Calculated properties

Q: What does PBE give for orthorhombic ordered Ta₀.₅Nb₀.₅P [Imm2] (+1% uniaxial strain along [100], other dimensions held)?
A: The strain energy per atom is 1.486 meV per atom and the applied uniaxial stress (σ > 0 for tension) is 3.175 GPa.

Task: estimate the PET-OMat-S (machine-learned potential) result for orthorhombic W₄Ta [Fmmm].
Answer: lowest Γ-point phonon frequency excluding acoustic modes (imaginary reported as negative) 76.29 cm^-1

Task: estimate the PBEsol result for SnSiGe2 [I-42d] (-1% biaxial strain in the (001) plane) (remark: without LO-TO splitting).
Answer: highest phonon wavenumber at q = 0 (without LO–TO splitting) 397 cm^-1

Q: What does PBE give for NaNbO2 [R-3m] (remark: doubtful)?
A: The mean magnitude of the group velocity on the Fermi surface is 3.710 10⁵ m/s.

Q: What does PBE+U give for RbLiFeO2 [C2/m]?
A: The highest spin moment of any atom is 3.670 Bohr magnetons.

Task: estimate the MACE-MPA-0 (machine-learned potential) result for monoclinic Ni₂PdCoSi₈ [Cm] (-0.8% biaxial strain in the (010) plane).
Answer: strain energy per atom 1.168 meV per atom and average in-plane stress (tensile positive) -1.671 GPa

Q: What does LDA give for orthorhombic V₂TiHfO₈ [Imm2]?
A: The a-axis lattice constant is 6.424 Å, the cell parameter along the b axis is 6.497 Å, the lattice constant c is 5.893 Å, the mass per unit volume is 6.160 g/cm3 and the mean nearest-neighbor separation is 1.880 Å.

Q: What does PBEsol give for rhombohedral Zn₂Pb₃S₃Se₂ [R3m]?
A: The CBM effective mass is 0.55 m_0.

Task: estimate the PBE+D3(BJ) result for trigonal Sb₃TeSe₂ [P-3m1].
Answer: atomic volume 28.1 A^3/atom

Task: estimate the rSCAN result for tetragonal CoCs₃Br₅ [I4/mcm] (spins alternating (101) planes).
Answer: highest spin moment of any atom 2.499 Bohr magnetons

Task: estimate the HSE06@PBE result for a nanosheet of GaSbBr₆ (+6% biaxial strain in its plane).
Answer: theoretical energy band gap 3.05 eV

Task: estimate the PBEsol result for hexagonal copper(II) telluride [P6₃/mmc].
Answer: atomic volume 24.1 A^3/atom
Experimentally, CuTe (Pmmn) has a volume of 21.37 Å³/atom (diffraction).

Q: What does PBEsol give for A7 antimony (remark: doubtful: the k-mesh, or the interpolation on it, may be too coarse)?
A: The DOS near E_F (about ±0.2 eV) is 0.089 states/eV per atom.

Task: estimate the HSE06@PBE result for rhombohedral CaBaF₂Cl₂ [R-3m] (at 2 GPa).
Answer: theoretical energy band gap 5.33 eV

Q: What does PBE give for wurtzite zinc(II) selenide [P6₃mc]?
A: The hole conductivity effective mass (directional harmonic mean) is 0.255 m_0.
Measurements on ZnSe (zincblende, F-43m) find a hole mass of 0.6 m_e.

Task: estimate the LDA result for LaPd2As2 [I4/mmm] (-2% biaxial strain in the (001) plane).
Answer: DOS near E_F (about ±0.2 eV) 0.320 states/eV per atom, strain energy per atom 6.247 meV per atom and average in-plane stress (tensile positive) -2.691 GPa